{"compound": "rhombohedral Cu5NiF8", "space_group": "R-3m, #166", "method": "PBE+U", "net spin moment [μB per atom]": 0.21}
{"compound": "Ni", "space_group": "Fm-3m", "method": "r2SCAN meta-GGA", "net spin moment [μB per atom]": 0.74, "measured": "saturation moment per atom = 0.6 μB (bulk value)"}
{"compound": "hexagonal KCo2Hg9", "space_group": "P6/mmm, #191", "system": "+2% strain applied along the [1-100] axis", "method": "DFT (PBE)", "net spin moment [μB per atom]": 0.20}
{"compound": "bcc iron", "method": "DFT-LDA", "net spin moment [μB per atom]": 2.11, "measured": "saturation moment per atom = 2.2 μB (bcc)"}
{"compound": "MgCo6Ga6", "space_group": "P6/mmm", "method": "r2SCAN meta-GGA", "net spin moment [μB per atom]": 0.69}
{"compound": "cubic Cu4FeF7", "space_group": "F-43m, #216", "method": "PBE+U", "net spin moment [μB per atom]": 0.00}
{"compound": "Heusler MnRh2Ge", "space_group": "Fm-3m, #225", "method": "DFT (PBE)", "net spin moment [μB per atom]": 1.18, "measured": "saturation moment per atom = 1.07 μB (L2_1)"}
{"compound": "CoSe", "space_group": "P63/mmc", "method": "PW91", "remark": "doubtful", "net spin moment [μB per atom]": 0.09}
{"compound": "PbRu2NbO6", "space_group": "P4/mmm", "method": "rVV10", "remark": "doubtful", "net spin moment [μB per atom]": 0.05}
{"compound": "cubic BaGd", "space_group": "Pm-3m, #221", "system": "(001) biaxial strain, ε = +2%", "method": "DFT (PBE)", "net spin moment [μB per atom]": 3.88}
{"compound": "monoclinic MnPS3 (manganese phosphorus trisulfide)", "space_group": "C2/m, #12", "system": "(001) biaxial strain, ε = +1%", "method": "LDA+U", "net spin moment [μB per atom]": 0.00}
{"compound": "LiFeBO3", "space_group": "Cc", "method": "PBE+U", "net spin moment [μB per atom]": 0.67}
{"compound": "trigonal CoMg2", "space_group": "P-3m1, #164", "method": "DFT (PBEsol)", "net spin moment [μB per atom]": 0.40}
{"compound": "tetragonal TiNbO4", "space_group": "I-4m2, #119", "system": "+4.5% strain applied along the [001] axis", "method": "DFT (PBEsol)", "net spin moment [μB per atom]": 0.11}
{"compound": "Sr4CoMoO8", "space_group": "Cmmm", "method": "PBE+U", "net spin moment [μB per atom]": 0.00}
{"compound": "cubic NaFe4Sb12", "space_group": "Im-3, #204", "method": "r²SCAN+rVV10", "net spin moment [μB per atom]": 0.18}
{"compound": "rhombohedral Mn2PBr", "space_group": "R-3m, #166", "method": "DFT (PBE)", "remark": "not the ground state", "net spin moment [μB per atom]": 1.39}
{"compound": "MnFeP2Se6", "system": "2D slab", "method": "HSE06 hybrid DFT", "net spin moment [μB per atom]": 0.90}
{"compound": "rhombohedral Bi2RuFeO6", "space_group": "R3, #146", "system": "+1.2% strain applied along the [0001] axis", "method": "DFT (PBEsol)", "net spin moment [μB per atom]": 0.39}
{"compound": "tetragonal HfVN2", "space_group": "P4/mmm, #123", "system": "at the lattice parameters of HfNbN2", "method": "DFT (PBEsol)", "net spin moment [μB per atom]": 0.34}
{"compound": "Ca2CoAg", "space_group": "P4/mmm", "system": "+1% biaxial strain in the (001) plane", "method": "revPBE", "net spin moment [μB per atom]": 0.23}
{"compound": "InVO3", "space_group": "Pnma", "method": "HSE06 hybrid DFT", "net spin moment [μB per atom]": 0.40}
{"compound": "trigonal VWS4", "space_group": "P-3m1, #164", "method": "DFT (PBEsol)", "net spin moment [μB per atom]": 0.05}
{"compound": "trigonal CoNiIn", "space_group": "P3m1, #156", "system": "(0001) biaxial strain, ε = +3%", "method": "DFT (PBEsol)", "net spin moment [μB per atom]": 0.40}
{"compound": "RuPdPtNi", "space_group": "Pmmm", "system": "on the lattice of RuCoPtNi", "method": "DFT (PBEsol)", "net spin moment [μB per atom]": 0.00}
{"compound": "Pb2FeNbO6", "space_group": "P4/mmm", "system": "on the lattice of Ba2FeNbO6", "method": "r2SCAN meta-GGA", "net spin moment [μB per atom]": 0.48}
{"compound": "trigonal PtCo2Ni", "space_group": "P3m1, #156", "system": "-2.4% strain applied along the [1-100] axis", "method": "DFT (PBEsol)", "net spin moment [μB per atom]": 1.09}
{"compound": "rhombohedral Mn3Co3N8", "space_group": "R-3m, #166", "method": "DFT (PBE)", "net spin moment [μB per atom]": 0.32}
{"compound": "La2MoN2O2", "space_group": "P-6m2", "method": "DFT (PBEsol)", "net spin moment [μB per atom]": 0.14}
{"compound": "orthorhombic Rb2MnTe2", "space_group": "Ibam, #72", "system": "(001) plane strained biaxially by -2.25%, remaining dimensions unchanged", "method": "DFT (PBE)", "net spin moment [μB per atom]": 1.00}
{"compound": "Rb2MnFe3F10", "space_group": "P-1", "method": "r2SCAN meta-GGA", "net spin moment [μB per atom]": 0.06}
{"compound": "hexagonal BaCa2Co6O12", "space_group": "P-6, #174", "method": "PBE+U", "net spin moment [μB per atom]": 0.00}